In the lab, FePO4 (Pnma) shows an ordered moment of 4.15 μB (for Fe, at 2 K, by neutron diffraction, on a powder).
Q: What does HSE06 give for FePO4 (Cmcm)?
A: The largest local moment is 4.01 μ_B, the J$_{s}$ is 0.00 T and the ferromagnetic stabilization energy relative to the lowest competing magnetic order is -16 meV per magnetic atom.

Task: estimate the r2SCAN result for orthorhombic PtPd$_{2}$Y (Cmcm, No. 63).
Answer: net spin moment 0.0 μB per atom

Q: What does r²SCAN+rVV10 give for CaZn (Pnma)?
A: The average volume per atom is 26 Å³ per atom.

Task: estimate the r2SCAN result for tetragonal PaGdAs$_{2}$ (P4/mmm, No. 123).
Answer: ΔE$_{f}$ -1.5 eV atom⁻¹

Task: estimate the r2SCAN result for cubic MnCs$_{2}$GeCl$_{6}$ (Fm$\bar{3}$m, No. 225).
Answer: calculated density 3.58 g/cm³, decomposition energy ΔE$_{d}$ (compound minus competing phases) 31 meV atom⁻¹ and cohesive energy (E$_{coh}$) 3.35 eV atom⁻¹

Task: estimate the r²SCAN+U result for rhombohedral ScCoZn$_{3}$O$_{6}$ (R3m, No. 160).
Answer: largest local moment 1.78 μ_B, J$_{s}$ 0.00 T and ferromagnetic stabilization energy relative to the lowest competing magnetic order -46 meV per magnetic atom

Q: What does r2SCAN give for cubic BiYRa$_{2}$O$_{6}$ (Fm$\bar{3}$m, No. 225)?
A: The average volume per atom is 16 Å³ per atom.

Q: What does r²SCAN+rVV10 give for KMg4As3 (P4/mmm)?
A: The average volume per atom is 25 Å³ per atom.

Task: estimate the r²SCAN+rVV10 result for rhombohedral MnCa$_{4}$Se$_{5}$ (R$\bar{3}$m, No. 166).
Answer: largest local moment 4.49 μ_B, J$_{s}$ 0.00 T and ferromagnetic stabilization energy relative to the lowest competing magnetic order -30 meV per magnetic atom

Task: estimate the PBE result for PbFCl-type gadolinium oxybromide.
Answer: calculated density 5.90 g/cm³, decomposition energy ΔE$_{d}$ (compound minus competing phases) -87 meV atom⁻¹ and cohesive energy (E$_{coh}$) 5.63 eV atom⁻¹

Task: estimate the r2SCAN result for CsPbTaO4 (Cm).
Answer: ΔE$_{f}$ -2.3 eV atom⁻¹

Q: What does r²SCAN+U give for orthorhombic MnKRbCl$_{5}$ (Pmmm, No. 47)?
A: The average volume per atom is 30 Å³ per atom.

Q: What does HSE06 give for tetragonal zinc metaborate (I$\bar{4}$, No. 82)?
A: The theoretical E$_{g}$^dir is 7.35 eV.

Task: estimate the PBE0 result for cubic InZn$_{2}$TlF$_{6}$ (Fm$\bar{3}$m, No. 225).
Answer: average volume per atom 14 Å³ per atom

Task: estimate the PBE result for MnCoRhSi (F-43m).
Answer: largest local moment 3.27 μ_B, J$_{s}$ 1.18 T, magnitude of the spin polarisation of the Fermi-level density of states 100 % and ferromagnetic stabilization energy relative to the lowest competing magnetic order 100 meV per magnetic atom

Task: estimate the HSE06 result for rhombohedral AcLaNa$_{2}$S$_{4}$ (R$\bar{3}$m, No. 166).
Answer: theoretical E$_{gap}$ 3.5 eV